How well do first-principles methods describe Sc(NH3)2Br3 (P-1)?

Volume. Calculations give 15.02 Å³/atom with r2SCAN+rVV10. Measurements give 15.60 Å³/atom (293 K, diffraction).